Computed values

[r2SCAN+rVV10] Cd2SrLi2 (I4/mmm): average volume per atom = 26.0 Å3/atom
[r²SCAN] BaZnO2 (C2/c): average volume per atom = 18.4 Å3/atom [experimental value: BaZnO2 (P3121): volume = 16.84 Å³/atom (diffraction)]
[r²SCAN] In2CaO4 (R-3m): average volume per atom = 14.8 Å3/atom
[r2SCAN+rVV10] K2TiSe3 (C2/c): average volume per atom = 29.3 Å3/atom
[r²SCAN] LaPd6B2 (P6/mmm): average volume per atom = 16.6 Å3/atom
[r²SCAN] CuY4S3 (I4/mmm): average volume per atom = 21.7 Å3/atom
[r2SCAN+rVV10] CdCl (Immm): average volume per atom = 27.9 Å3/atom
[r2SCAN+rVV10] LaLiSb2 (P4/nmm): average volume per atom = 26.5 Å3/atom
[r2SCAN+rVV10] Hf3HgN (Cmcm): average volume per atom = 17.2 Å3/atom
[r²SCAN] TaLi3S4 (C2): average volume per atom = 17.5 Å3/atom
[r2SCAN+rVV10] PtTe (R-3m): average volume per atom = 24.3 Å3/atom [experimental value: volume = 22.65 Å³/atom (diffraction)]
[HSE06+D3] Cd3IBr5 (Pmn21): average volume per atom = 29.2 Å3/atom
[r²SCAN] ordered In0.5Ga1.5Se3 (P31): average volume per atom = 26.5 Å3/atom
[r2SCAN+rVV10] Y3GePo2 (P-3m1): average volume per atom = 29.5 Å3/atom
[r²SCAN] Rb2Ge2O5 (R32): average volume per atom = 19.5 Å3/atom
[r2SCAN+rVV10] Sn2ScCsO6 (Immm): average volume per atom = 16.4 Å3/atom
[r²SCAN] Hf13Pd13Be4Sn12 (R3): average volume per atom = 19.7 Å3/atom
[r2SCAN+rVV10] RbGeI3 (P212121): average volume per atom = 38.2 Å3/atom [experimental value: RbGeI3 (Pm-3m): volume = 43.07 Å³/atom (diffraction)]
[r²SCAN] BaHfSeS2 (Pnma): average volume per atom = 25.7 Å3/atom
[r2SCAN+rVV10] LiTlHgTe2 (I-4m2): average volume per atom = 29.4 Å3/atom
[r2SCAN+rVV10] ZnCsPSe4 (I222): average volume per atom = 32.6 Å3/atom
[r²SCAN] Mn3W3C (P4/mmm): average volume per atom = 12.9 Å3/atom
[HSE] rock-salt CaO (Fm-3m): average volume per atom = 13.8 Å3/atom [experimental value: volume = 13.95 Å³/atom (298 K, diffraction)]
[r2SCAN+rVV10] BiY2CaPo2 (P-3m1): average volume per atom = 32.2 Å3/atom
[r²SCAN] La2CCl (R-3m): average volume per atom = 23.7 Å3/atom [experimental value: volume = 23.54 Å³/atom (diffraction)]
[r²SCAN] ZnCuCa (P-6m2), spin-restricted: average volume per atom = 20.6 Å3/atom
[r²SCAN] Zn3Nd2P4 (P63/mmc): average volume per atom = 21.3 Å3/atom
[r²SCAN] PtFeP4 (P21/c): average volume per atom = 14.7 Å3/atom
[r²SCAN] NiLi2P2 (P21/c): average volume per atom = 13.5 Å3/atom
[r²SCAN] Au2CuCs3As2 (C2/m): average volume per atom = 32.5 Å3/atom
[GGA-PBEsol] Ga4NbZr7 (P-3m1): average volume per atom = 18.9 Å3/atom
[r²SCAN] CuSe2 (R-3m): average volume per atom = 20.7 Å3/atom [experimental value: CuSe2 (Pnnm): volume = 19.43 Å³/atom (diffraction)]